First-principles data

formula; space group; case; theory; remark; atomic volume [A^3/atom]; measured
LaGdO3; P3m1, #156; -; PBE; -; 15.6; -
GeSnS3Se; P3m1, #156; (0001) biaxial strain, ε = -1.5%; r²SCAN+rVV10; -; 21.8; -
ordered PtSe0.5Te1.5; Pm, #6; -; PBEsol; doubtful: it relaxed to a cell whose proportions differ from the given one's by over 8%; 23.2; -
LiCl; P63mc; -; MS2; -; 20.2; LiCl (Fm-3m): volume 17.00 Å³/atom (diffraction)
CdSnCuO3; Pmm2; -; PBEsol; -; 17.3; -
InAl2SbAs2; Imm2, #44; -; PET-OMat-S (machine-learned potential); -; 27.5; -
NaHSn2O5; Cm, #8; -; PBE; -; 13.7; -
Mg3Ag13; P4mm, #99; -; EAM (force field); -; 17.9; -